Calculated properties

We ran DFT-HSE06 on Ca₅SrP₃At₃ (Cm) (1.5 GPa) and found that its calculated energy gap is 2.40 eV.
When La2NiSb (Amm2) is calculated with DFT-HSE06, the formation energy per atom is -0.79 eV atom⁻¹.
We ran DFT-r2SCAN on CoMnTe (F4̄3m) (uniaxial strain ∥ [111]: -1.5%) and found that its volume per atom is 16.5 Å³ per atom.
We ran HISS on AlNiAs (F4̄3m) and found that its B_0 is 140 GPa.
We ran CHGNet 0.3.0 (machine-learned potential) on Co₂Ru₂YLaB₄ (C222) (uniaxial strain ∥ [100]: +0.75%) and found that its minimum optical phonon frequency ω_min at the Γ point (imaginary modes negative) is 41.51 cm-1.
When CdAs2O6 (P-31m) is calculated with DFT-r2SCAN, the volume per atom is 11.1 Å³ per atom. Experimentally, it has a volume of 10.91 Å³/atom (293 K, diffraction).
When Cu₂MgCa₃ (P4/mmm) (-0.5% (100) biaxial strain) is calculated with DFT-HSE06, the volume per atom is 26.2 Å³ per atom.
We ran DFT-r2SCAN on LiAgNaSb (P6₃mc) (remark: doubtful: the cell and its end members may not have kept one structure) and found that its formation energy referenced to the P63/mmc phases of Na₂LiSb and Ag₂LiSb is -5.352 meV/atom.
We ran BEEF-vdW on W₂VNb (Cmmm) and found that its volume per atom is 15.9 Å³ per atom.
When AuCaSrBa₂ (P4/mmm) is calculated with DFT-r2SCAN, the density is 3.991 g cm⁻³, the mean nearest-neighbour distance is 3.365 Å, the lattice constant a is 6.469 Å, the c is 5.957 Å and the Au-site bond length averaged over the 6 nearest neighbours is 3.149 Å.
We ran DFT-r2SCAN on Ru₂MoNb₃ (Cmmm) (+0.75% (001) biaxial strain) (remark: without LO-TO splitting) and found that its ω_max(Γ) is 244 cm-1.
We ran MACE-MPA-0 (machine-learned potential) on HfMoInN (P-3m1) and found that its elastic stiffness c44 is 61.59 GPa, its Poisson's ratio (Voigt–Reuss–Hill average) is 0.297, its speed of sound (longitudinal, polycrystalline) is 4.539 km/s, its speed of sound (shear waves, polycrystal) is 2.440 km/s and its elastic Debye temperature θ_D is 321.8 K.
When A15 Fe (Pm3̄n) (+1.2% (001) biaxial strain) is calculated with MACE-MPA-0 (machine-learned potential) (remark: without LO-TO splitting), the ω_max(Γ) is 267 cm-1.
When Mn₂CaNAs (Cmcm) is calculated with PBEsol+DMFT, the largest long-lived d-shell local moment in the paramagnetic state is 2.236 μ_B and the max. instantaneous d moment is 2.869 μ_B.
When O1-NiO₂ (uniaxial strain ∥ [11̄00]: -1.6%) is calculated with SevenNet-0+D3(BJ) (machine-learned potential) (remark: without LO-TO splitting), the ω_max(Γ) is 534 cm-1.
We ran HISS on Ni₅Nb (Cmmm) and found that its calculated energy gap is 0.00 eV.
When P₂Te₂SeS (P1̄) is calculated with DFT-r2SCAN, the minimum optical phonon frequency ω_min at the Γ point (imaginary modes negative) is 41.67 cm-1.
When SnZnZrCd (Pmmm) is calculated with DFT-PBEsol, the formation energy per atom is -0.31 eV atom⁻¹.
When Sc₄AsS₄ (I4/m) is calculated with SevenNet-0 (machine-learned potential) (remark: without LO-TO splitting), the ω_max(Γ) is 273 cm-1.
When Sn₂Pb₂SeTe₃ (R3m) is calculated with DFT-PBEsol, the formation energy per atom is -0.37 eV atom⁻¹.
When ZnCoEr (Imma) is calculated with DFT-PBEsol, the magnetic moment per atom is 0.96 μB/atom.
When BaSrCdBr6 (Imm2) is calculated with vdW-DF2 (remark: doubtful), the m_h* (harmonic average over directions) is 1.076 m_e.
We ran DFT-HSE06 on Pd₅TiSb (P4/mmm) and found that its calculated energy gap is 0.00 eV.
We ran DFT (LDA) on In4AlAsP4 (R3m) (remark: doubtful: the gap is so narrow that the bands may be inverted) and found that its average electron effective mass is 0.04 m_e.
We ran PET-OMat-S (machine-learned potential) on Ni₃Sb (I4/mmm) and found that its modulus of rigidity (Hill average) is 44.24 GPa, its Hill Young's modulus E_H is 121.8 GPa, its elastic stiffness c11 is 215.5 GPa, its elastic stiffness c12 is 125.4 GPa, its elastic stiffness c13 is 152.2 GPa and its elastic stiffness c33 is 192.4 GPa.
When Ag₂Au₂ZrScMg₂ (P4̄m2) is calculated with vdW-DF3-opt1, the N(E) within ~0.2 eV of E_F is 0.609 states/eV per atom.
We ran DFT-HSE06 on InBa₅ (P4/mmm) and found that its volume per atom is 58.1 Å³ per atom.
We ran DFT-PBEsol on ZnMgS₂ (I4̄2d) (2 GPa) (remark: without LO-TO splitting) and found that its ω_max(Γ) is 369 cm-1.
When AgTiF₆ (P1̄) (under biaxial strain of +1.5% in the (001) plane, other dimensions fixed) is calculated with DFT-PBEsol, the magnetic moment per atom is 0.12 μB/atom.
When AgScY₂ (P4mm) is calculated with DFT-HSE06, the volume per atom is 27.3 Å³ per atom.
When Ga₆InAs₇ (I4̄m2) is calculated with PET-MAD-S 1.6 (machine-learned potential), the modulus of rigidity (Hill average) is 37.79 GPa, the Hill Young's modulus E_H is 94.05 GPa, the elastic stiffness c11 is 118.3 GPa, the elastic stiffness c12 is 20.94 GPa, the elastic stiffness c13 is 43.95 GPa and the elastic stiffness c33 is 97.28 GPa.
When Cd₂GeTe₄ (I4̄) is calculated with RS-DDH, the calculated direct gap E_g,dir is 1.209 eV.